First-principles data

| Compound | Symmetry | System | measured | Functional | Remark | Result |
|---|---|---|---|---|---|---|
| Ag2CoIrTe4 | P2/m, #10 | - | - | MACE-MPA-0 (machine-learned potential) | - | volume 26.4 Å³/atom |
| Ta2RhC | R-3m, #166 | Mo-on-Ta substitution, 1 in 14 | - | DFT-LDA | - | density of states within about 0.4 eV of the Fermi level 0.572 states/eV per atom |
| TiGeO4 | Cm, #8 | neutral O monovacancy (site 5 of 8), 36-atom cell, from the pure elements | - | HSE06 hybrid DFT | - | defect formation energy 5.13 eV |
| BaCuAs(001) surface | P2_13, #198 | 9.9 Å film | - | DFT-LDA | - | electron affinity 2.50 eV |
| ilmenite NiTiO3 | R-3 | Ga substituting for Ti, 1 in 8 | - | r2SCAN+rVV10 | not the ground state; doubtful: it includes the strain energy of another functional's geometry | substitution energy 5.37 eV |
| Sc2Ti2Sn2N | I4/mmm, #139 | - | - | WC | - | energy of formation -1.12 eV/atom |
| neptunium triiodide(0001) surface | P6_3/m, #176 | 9.1 Å film | - | DFT (PBEsol) | not the ground state | mean distance to the nearest neighbour 3.126 Å; distance between the film's outermost nuclei 11.32 Å; shortest distance between two atoms 3.125 Å |
| InGaN2(010) surface | Pmc2_1, #26 | 11.6 Å film | In0.5Ga0.5N (alloy, wurtzite, P63mc): band gap 1.75 eV (film, 295 K, optical absorption) | HSE12 | - | calculated smallest direct gap 1.861 eV |
| Cu3AsSe4 | I-42m | Cd substituting for As, 1 in 4 | - | HSE06 hybrid DFT | - | density of states within about 0.4 eV of the Fermi level 0.290 states/eV per atom |
| potassium hexafluorobromate | R-3m, #166 | Rb-on-K substitution, 1 in 8 | - | r2SCAN+D3(BJ) | - | substitution energy -0.06 eV |
| Sc4AuGa3 | P4/mmm, #123 | - | - | OFR2 | - | density of states within about 0.4 eV of the Fermi level 0.650 states/eV per atom |
| rhombohedral LaNiO3 | - | Pb-on-Ni substitution, 1 in 8 | - | r2SCAN meta-GGA | - | density of states within about 0.4 eV of the Fermi level 0.251 states/eV per atom |
| HfZr12Al3 | P4/mmm | neutral Al vacancy (site 2 of 2), 32-atom cell | - | DFT (PBEsol) | - | density of states within about 0.4 eV of the Fermi level 1.098 states/eV per atom |
| Pd3Ag2Sn(001) surface | P2/m, #10 | 6.9 Å film | - | HSE06 hybrid DFT | - | calculated band gap 0.00 eV |
| ZrVGe | I4/mmm, #139 | Ti-on-vanadium substitution, 1 in 10 | - | r2SCAN meta-GGA | - | substitution energy -0.25 eV |
| NiAgCu4(11-20) surface | P-3m1, #164 | 7.8 Å film | - | HSE06 hybrid DFT | doubtful: it includes the strain energy of another functional's geometry | surface energy 1.18 J/m2 |